Calculated properties

Formula & Space group & Functional & Result & experiment \\
\hline
ScCuBaTe₃ & Cmcm, no. 63 & hybrid DFT (HSE06) & calculated min. direct gap 1.28 eV & - \\
Fe₂NaCsO₄ & C222₁, no. 20 & DFT (r2SCAN) & calculated min. direct gap 2.60 eV & - \\
CsLiMn2As2 & P4/nmm & r2SCAN+rVV10 & calculated min. direct gap 0.97 eV & - \\
YbClF & P4/nmm & PBE0 & calculated min. direct gap 4.03 eV; bandgap calculated with spin–orbit coupling (SOC) 3.38 eV; density 7.01 g/cc; formation energy ΔEcp relative to the most competing phases -29 meV per atom & - \\
Lu2O2S & P-3m1 & hybrid DFT (HSE06) & calculated min. direct gap 4.26 eV & band gap 4.48 eV (powder, diffuse reflectance) \\
BeB2S4 & Pc & HSEsol & calculated min. direct gap 3.57 eV; density 2.74 g/cc; formation energy ΔEcp relative to the most competing phases -16 meV per atom & - \\
Bi₄AgMn₂Li₇ & Cm, no. 8 & r2SCAN+rVV10 & calculated min. direct gap 0.93 eV & - \\
sodium metasilicate & Cmc2₁, no. 36 & hybrid DFT (HSE06) & calculated min. direct gap 5.99 eV; density 2.62 g/cc; formation energy ΔEcp relative to the most competing phases -46 meV per atom & density 2.61 g/cm³ (298 K) \\